Computed values

compound & space group & system & lab value & theory & remark & magnetization M [μB per atom] \\
\hline
MnCoPt6 & P4/mmm & +6.75% shear strain between [001] and [100] & - & LDA & - & 0.8 \\
VHfN2 & Pmmm & -2.25% biaxial strain in the (001) plane, other dimensions held & - & GGA-PBE & - & 0.0 \\
CoBa2HgO4 & P4/mmm & +1.5% uniaxial strain along [100] & - & GGA-PBE & - & 0.2 \\
Ni4FeLa & P-6m2 & - & - & GGA-PBEsol & - & 0.6 \\
NiPtCoFe & Pmmm & +1.5% uniaxial strain along [010] & unstrained Fe0.25Co0.25Ni0.25Pt0.25 (alloy, Fm-3m): saturation moment per atom 1.456 μB (50 K, isothermal magnetization curve) & RPBE & - & 1.4 \\
Cu2Mn2AsSb & P4mm & +2.4% uniaxial strain along [001] & - & r²SCAN & not the ground state & 1.3 \\
Pd6FeMn & P4/mmm & - & - & optB86b-vdW & - & 1.1 \\
Al2Ni3Mn & P4/mmm & - & - & LAK & - & 0.9 \\
Zn3MnLu8 & P63mc & - & - & GGA-PBE & - & 0.1 \\
In2AuCo & Cmmm & +3% biaxial strain in the (100) plane & - & GGA-PBEsol & - & 0.3 \\
PtNi2Co2Si3 & Pm & - & - & RPBE & - & 0.2 \\
Fe2ZnSe4 & Fd-3m & spins ferromagnetic & - & GGA-PBEsol & - & 0.3 \\
Re2W2S5Se3 & P3m1 & - & - & vdW-DF-cx & - & 0.0 \\
Sn2InCuO6 & Pmm2 & - & - & r²SCAN & - & 0.0 \\
BiFeO3 & R3c & spins ferromagnetic & BiFeO3 (perovskite): saturation moment per atom 0.01 μB (in a saturating field, 5 K, weak ferromagnetism of canted antiferromagnet, epitaxial film, SQUID magnetometry) & GGA-PBE & - & 0.6 \\
B2 CoFe & Pm-3m & - & saturation moment per atom 2.5 μB (0 K) & LDA & - & 2.2 \\
Pb2SbVO6 & Pmm2 & - & - & GGA-PBE & - & 0.1 \\
Co2SSe & P4mm & on the lattice of Fe2SSe & - & PBE+D3(BJ) & - & 0.1 \\
TaNbRu5Co & Pmm2 & - & - & r²SCAN & - & 0.1 \\
MoFe7 & Im-3m & on the lattice of Fe7Co & - & GGA-PBEsol & - & 1.7 \\
VTi3O8 & C2/m & -0.75% biaxial strain in the (100) plane & - & PW91+U & - & 0.1 \\
PdPt2Fe9 & P4/mmm & - & - & GGA-PBEsol & - & 2.1 \\
TaMnF7 & P21/m & - & - & r²SCAN & - & 0.6 \\
PrRu2Si2 & I4/mmm & - & saturation moment per atom 0.538 μB (bulk magnetization) & GGA-PBE & - & 0.4 \\
ScFeS3 & Pm-3m & - & - & LDA & doubtful & 0.5 \\
ZrTi2SrO6 & P4/mmm & - & - & r²SCAN & doubtful & 0.0 \\
RhPtCu2 & P4/mmm & - & - & GGA-PBE & - & 0.1 \\
fcc Co & - & - & saturation moment per atom 1.7 μB (close-packed cubic) & GGA-PBEsol & - & 1.6 \\
cubic perovskite RuSrO3 & - & at 12 GPa & RuSrO3 (Pnma): net moment 0.324 μB/atom (roughly, extrapolated to 0 K, by SQUID magnetometry, on a single crystal) & HSE06 & not the ground state & 0.4 \\
V2CaGeO6 & Cc & - & - & PBE+U & - & 0.4 \\
γ-Ni & - & at 4.5 GPa & Ni (fcc, Fm-3m) at ambient pressure: saturation moment per atom 0.61 μB (0 K) & WC & - & 0.6 \\
K2NiF4 & I4/mmm & - & - & AM05 & - & 0.3 \\